Computed values

- trigonal In2AlP2As [P3m1], (11-20) facet, film 6.1 angstroms in thickness: HSEsol electron affinity 4.65 eV
- tetragonal rutile VO2, (100) facet, film 9.1 angstroms in thickness: DFT-LDA average nearest-neighbor distance 1.821 angstrom, geometric slab thickness excluding atomic radii 8.738 angstrom, smallest interatomic separation 1.740 angstrom
- monoclinic Tl3AsSeS2 [Cm]: DFT (PBEsol) harmonic average of the effective mass of holes over crystal directions 0.617 mₑ, Voigt–Reuss–Hill shear modulus 9.58 GPa, VRH-averaged elastic modulus E 25.43 GPa, maximum zone-centre vibrational frequency of the computational cell 345.2 cm⁻¹, Poisson's ratio (Hill) 0.328, aggregate compressional wave velocity VP 2.240 km/s
- monoclinic ordered Zr0.5Ti0.5O2 [C2/m], (100) facet, film 15.6 angstroms in thickness: DFT (PBE) electron affinity 3.77 eV
- Ge2SSe3 [C2], neutral S-on-Se antisite (site 2 of 2), 48-atom cell: r²SCAN+rVV10 calculated largest gap near EF 2.139 eV, calculated energy gap between occupied and unoccupied states 2.139 eV
- orthorhombic GaTaO4 [Cmc21]: revPBE (remark: doubtful) harmonic average of the effective mass of holes over crystal directions 1.566 mₑ
- I-Cu2WS4 [I-42m], ultrathin sheet, 1 monolayer: r²SCAN+D3(BJ) average nearest-neighbor distance 2.253 angstrom, thickness d from the bottommost to the topmost atom 2.586 angstrom, cell parameter a 5.393 angstrom
- SiGe [Pmma], neutral Cu interstitial, 32-atom cell: PW91 calculated energy gap between occupied and unoccupied states 0.000 eV
- tetragonal CsZr2As2 [I4/mmm]: DFT (PBE) (remark: doubtful: it includes the strain energy of another functional's geometry) formation enthalpy -0.72 eV atom⁻¹
- orthorhombic ordered Cd0.5Hg0.5Te [Pmc21]: Stillinger-Weber (force field) V/N 33.8 Å³/atom
- monoclinic PtPd3Ge2Si2 [Pm]: DFT-LDA density of states within about 0.4 eV of the Fermi energy 0.269 states/eV per atom
- trigonal InGaAlAs3 [P3m1], Sn_Al, site fraction 1/4: DFT (PBE) cell parameter a 4.216 angstrom, unit-cell edge length c 10.29 angstrom, average bond length at the dopant site (4 nearest neighbors) 2.698 angstrom, ΔV_atom/V_atom 3.115 %
- rhombohedral CdCoC2O6 [R-3]: LDA+U largest local spin magnetic moment μ_spin 2.636 μB
- orthorhombic ordered In0.5Ga0.5S0.5Te0.5 [Pmn21]: DFT (PBEsol) frequency of the lowest Γ-point optical mode (negative values denote imaginary frequencies) 41.92 cm⁻¹
- trigonal SnSi2Ge3 [P3m1], neutral V_Ge (next to 4 Si), relative to the pure elements, supercell of 24 atoms: PET-MAD-S 1.6 (machine-learned potential) formation enthalpy 2.94 eV
- rhombohedral CNH6F [R3m], ultrathin sheet, 2 ML: r²SCAN+D3(BJ) (remark: doubtful) valence band maximum below the vacuum level 8.15 eV
- Mg2GeO4 [Fd-3m], neutral Ge vacancy, 28-atom cell: r2SCAN meta-GGA (remark: doubtful: the cell, or its vacuum, may be too small for this result) largest local spin magnetic moment μ_spin 0.766 μB
- FeCo6 [R-3m], (11-20) surface, 6.1 Å film: DFT (PBEsol) work function 4.53 eV
- CdO, slab model of the (001) surface, about 12 Å thick, with iron in place of the outermost cadmium: DFT (PBEsol) density of states within about 0.2 eV of the Fermi energy 0.799 states/eV per atom, spin polarisation near the Fermi level -94.75 %, largest local spin magnetic moment μ_spin 3.350 μB
- In2GaSb3 [Pm]: r2SCAN meta-GGA calculated energy gap between occupied and unoccupied states 0.000 eV
- Li2AgSb [F-43m]: r2SCAN meta-GGA V/N 18.1 Å³/atom [measured: volume = 17.83 Å³/atom (diffraction)]
- NiTeSe [P3m1], (11-20) surface, 7.4 Å film: DFT (PBEsol) density of states within about 0.2 eV of the Fermi energy 0.639 states/eV per atom
- orthorhombic ordered Hf0.5Ti0.5Si2 [Amm2], (010) facet, film 5.4 angstroms in thickness: DFT (PBEsol) work function 4.53 eV
- orthorhombic Sc4AlInN6 [Cmmm]: HSE06 hybrid DFT calculated bandgap energy 1.53 eV